Simulation summary

| formula | symmetry | case | experiment | method | result |
|---|---|---|---|---|---|
| ordered Ge1.5Si1.5N4 | Pm | uniaxial strain ∥ [001]: -0.5% | - | MACE-MPA-0 (machine-learned potential) | strain energy 0.224 meV atom⁻¹; uniaxial normal stress (compression negative) -1.240 GPa |
| Ir | - | - | shear modulus = 208 GPa (293 K), Young's modulus = 517 GPa (polycrystal, annealed), C11 = 580 GPa (fcc, 298 K), C12 = 242 GPa (single crystal, 300 K), C44 = 270 GPa (0 K), Poisson's ratio = 0.26 | CHGNet 0.3.0 (machine-learned potential) | GH 76.30 GPa; E_VRH 213.4 GPa; c11 432.1 GPa; c12 309.5 GPa; c44 88.31 GPa; νH 0.399 |
| Sn2Cu3Ag3 | Pm | (001) plane strained biaxially by +0.8% | - | r2SCAN | maximum first-shell Cu–neighbour separation r_max 3.383 Å; lattice strain Δd/d0 of the (001) planes -1.283 % |
| IrPtMnCo2Al5 | Pm | - | - | LDA | N(E) within ~0.2 eV of EF 0.460 states/eV per atom; degree of spin polarisation around EF -31.91 %; largest local magnetic moment (spin contribution) 1.014 μB |